First-principles data

PBEsol gives Co$_4$SiGe$_3$ (#146) (+2% biaxial strain in the (0001) plane, other dimensions held) an E(ε) − E(0) of 12.39 meV/atom and an average in-plane stress (tensile positive) of 8.245 GPa. r²SCAN predicts that Cs2HfCl6 (Fm-3m) (+3% biaxial strain in the (110) plane) has a calculated min. direct gap of 4.391 eV. In experiments on unstrained Cs2HfCl6 (Fm-3m), the optical gap is 5.6 eV (powder, photoluminescence excitation maximum of the intrinsic 375 nm emission). SevenNet-l3i5 (machine-learned potential) gives L12 Co$_3$Pt (remark: without LO-TO splitting) a top zone-centre optical mode of 220 cm⁻¹. PBE gives Pt2NCl (P-4m2) an atomic volume of 15.8 Å^3/atom. PBE gives wurtzite cadmium sulphide a VRH shear modulus G of 17.17 GPa, a Hill-averaged Young's modulus of 46.56 GPa, an elastic stiffness coefficient c$_{11}$ of 78.48 GPa, an elastic stiffness coefficient c$_{12}$ of 45.19 GPa and an elastic stiffness coefficient c$_{13}$ of 37.83 GPa. In the lab, it shows a shear modulus of 15 GPa, a Young's modulus of 42 GPa, a C11 of 86.5 GPa, a C12 of 53.2 GPa (hexagonal, single crystal, constant electric field) and a C13 of 45.67 GPa (hexagonal, single crystal, 298 K). LDA predicts that cubic CaTiO3 (Pm-3m) (at 3 GPa) has a conduction-band effective mass of 0.50 m_0. PBEsol gives a sheet of Bi2S3 (on the lattice of Bi2Se3) a calculated bandgap of 1.12 eV. PBE gives ReZn (#221) (on the lattice of MnZn) a bulk modulus of 276 GPa. PBEsol predicts that CdSO3 (P21/m) (on the lattice of PbSO3) (remark: without LO-TO splitting) has a top zone-centre optical mode of 912 cm⁻¹. PBEsol gives WMo$_2$Si$_6$ (#21) (-1% uniaxial strain along [100]) a lattice parameter along the a axis of 4.532 Å, a unit cell dimension b of 7.931 Å, a lattice constant c of 6.596 Å, a theoretical density of 7.625 g/cm3, an average nearest-neighbor distance of 2.556 Å and a shortest Si–neighbor distance in the first coordination shell of 2.548 Å. PBE predicts that SnGeO4 (P21/c) has an E$_f$ of -1.60 eV atom⁻¹. HSE06@PBE gives selenium (Se) (#152) (-0.8% biaxial strain in the (0001) plane) a calculated bandgap of 0.93 eV. In experiments on unstrained Se (P3121), the band gap is 1.8 eV (0 K). PBE predicts that Sc$_2$PbS$_4$ (#62) (+2% uniaxial strain along [001]) has a lattice parameter along the a axis of 11.68 Å, a unit cell dimension b of 3.760 Å, a lattice constant c of 14.03 Å, a theoretical density of 4.585 g/cm3, an average nearest-neighbor distance of 2.652 Å and a shortest Sc–neighbor distance in the first coordination shell of 2.570 Å. In experiments on Sc2PbS4 (Pnma), a = 11.659, b = 3.753, c = 13.693 Å (diffraction, on the paper's own axes). In experiments on unstrained Sc2PbS4 (orthorhombic), the density is 4.711 g/cm³ (X-ray density). PET-OMat-S (machine-learned potential) gives ScSr$_2$VO$_6$ (#123) (remark: without LO-TO splitting) a top zone-centre optical mode of 733 cm⁻¹. GFN1-xTB (tight binding) predicts that SiSn (Cm) (-3% uniaxial strain along [010], other dimensions held) has an E(ε) − E(0) of 8.587 meV/atom and an applied uniaxial stress (σ > 0 for tension) of -3.245 GPa. LDA gives ZrTaAl$_4$ (#74) (on the lattice of TiTaAl4) a DOS within ~0.4 eV of E$_F$ of 0.410 states/eV per atom. r²SCAN predicts that KZnP (#194) (-1% biaxial strain in the (0001) plane) has a lowest optical-branch frequency at the BZ center (negative for an imaginary mode) of 59.66 cm⁻¹. PBEsol gives Zn6S2Se3Te (P3m1) a calculated bandgap of 0.28 eV. PBEsol gives Mg$_4$ReGa (#216) a calculated bandgap of 0.00 eV. PBE predicts that InMnO3 (P63/mmc) (on the lattice of InCoO3) has a DOS within ~0.2 eV of E$_F$ of 0.167 states/eV per atom and a DOS spin polarization near E$_F$ of -15.32 %. PBEsol predicts that a freestanding sheet of WMoO$_6$ (+1% uniaxial strain in its plane, at right angles to a shortest lattice vector) has a hole effective mass m$_h$* harmonically averaged over directions of 1.244 m_0. PBEsol predicts that fcc cobalt has an atomic volume of 10.4 Å^3/atom. Measurements on it find a volume of 11.17 Å³/atom (diffraction). PET-MAD-S 1.6 (machine-learned potential) predicts that Cu$_3$Se$_2$ (#35) (-2.4% biaxial strain in the (001) plane) has an atomic volume of 17.0 Å^3/atom. Measurements on unstrained Cu3Se2 (P-421m) find a volume of 17.54 Å³/atom (diffraction). r²SCAN+rVV10 predicts that MnFePd3Ni3 (P4mm) (-1.5% biaxial strain in the (001) plane) has a net magnetization of 1.26 μ_B/atom.